{"compound": "Zn3S2Se", "space_group": "I-4m2", "method": "PBEsol+D3(BJ)", "direction-averaged hole mass mh (harmonic mean) [m_e]": 0.320}
{"compound": "KCl", "method": "GGA-PBE", "GH [GPa]": 9.42, "VRH-averaged elastic modulus E [GPa]": 23.85, "elastic constant C11 [GPa]": 38.05, "elastic constant C12 [GPa]": 6.35, "elastic constant C44 [GPa]": 6.56, "observed": "shear modulus = 9.51 GPa (isotropic average of measured elastic constants), Young's modulus = 25 GPa (cubic, polycrystal, 293 K), C11 = 40.3 GPa (300 K), C12 = 6.98 GPa (NaCl structure), C44 = 6.3 GPa (cubic, single crystal)"}
{"compound": "antifluorite Na2Se", "method": "PW91", "V/N [A^3/atom]": 27.0, "observed": "volume = 26.31 Å³/atom (diffraction)"}
{"compound": "T2-Al2MgC2", "system": "-1.6% biaxial strain in the (11-20) plane", "method": "PBE+D3(BJ)", "strain energy Es [meV/atom]": 6.016, "average in-plane normal stress (+ tensile, − compressive) [GPa]": -5.257}
{"compound": "Ba2InVO6", "space_group": "Fm-3m", "system": "on the lattice of Ba2InTaO6", "method": "HSEsol", "calculated direct band gap [eV]": 2.920}
{"compound": "rock-salt BaO", "space_group": "Fm-3m", "system": "at 3 GPa", "method": "GGA-PBEsol", "bulk modulus [GPa]": 92, "observed": "BaO (6-coordinated, Fm-3m) at ambient pressure: bulk modulus = 66.2 GPa"}
{"compound": "3R-InCuO2", "method": "PET-OMAD-S (machine-learned potential)", "average lattice thermal conductivity at 300 K [W/mK]": 15.54, "lattice thermal conductivity κ⊥ (normal to c) at 300 K [W/mK]": 12.52, "κph ∥ c at 300 K [W/mK]": 21.58, "isotopically pure lattice thermal conductivity κ_pure at 300 K, averaged over x, y and z [W/mK]": 15.79}
{"compound": "1T-SnSSe", "system": "+3% biaxial strain in the (0001) plane", "method": "LDA", "strain energy Es [meV/atom]": 13.08, "average in-plane normal stress (+ tensile, − compressive) [GPa]": 2.799}
{"compound": "TaMoN", "space_group": "P3m1", "method": "GGA-PBEsol", "bulk modulus [GPa]": 283}
{"compound": "TiN", "system": "at 4.5 GPa", "method": "MEAM (force field)", "V/N [A^3/atom]": 9.4, "observed": "TiN (Fm-3m) at ambient pressure: volume = 9.49 Å³/atom (diffraction)"}
{"compound": "SnAgAu2", "space_group": "P-6m2", "method": "GGA-PBEsol", "remark": "doubtful", "Fermi-surface average of vF [10⁵ m/s]": 7.570, "bare c-axis plasma frequency ωp,c [eV]": 6.479}
{"compound": "stishovite (SiO2)", "space_group": "P42/mnm", "system": "-1.2% uniaxial strain along [110]", "method": "GGA-PBEsol", "remark": "without LO-TO splitting", "highest-frequency Γ mode without LO–TO splitting [1/cm]": 941, "observed": "unstrained SiO2 (P42/mnm): highest zone-centre phonon = 966.2 cm⁻¹ (Raman)"}
{"compound": "Al2RhIr", "space_group": "P4/mmm", "method": "r²SCAN", "lowest Γ-point phonon frequency excluding acoustic modes (imaginary reported as negative) [1/cm]": 139.6, "ρph(300 K) in the ab plane [micro-ohm cm]": 5.615, "phonon contribution to the c-axis resistivity at 300 K [micro-ohm cm]": 5.174, "λep": 0.231, "mean free path le of conduction electrons at 300 K [nm]": 56.18}
{"compound": "Zr2CN", "space_group": "P4/mmm", "method": "LDA", "elastic constant C13 [GPa]": 112.7, "elastic constant C33 [GPa]": 571.5, "elastic constant C44 [GPa]": 166.7, "VRH Poisson's ratio": 0.213, "polycrystalline longitudinal elastic wave velocity vl [km s⁻¹]": 8.490, "polycrystalline transverse sound velocity [km s⁻¹]": 5.128}
{"compound": "Cd4Te3Se", "space_group": "Cm", "method": "GGA-PBEsol", "mean nearest-neighbour (NN) distance of selenium for a coordination number of 4 [Å]": 2.679, "mean nearest-neighbour (NN) distance of tellurium for a coordination number of 4 [Å]": 2.801}
{"compound": "Nb3CN2", "space_group": "I4/mmm", "method": "r²SCAN", "V/N [A^3/atom]": 11.0}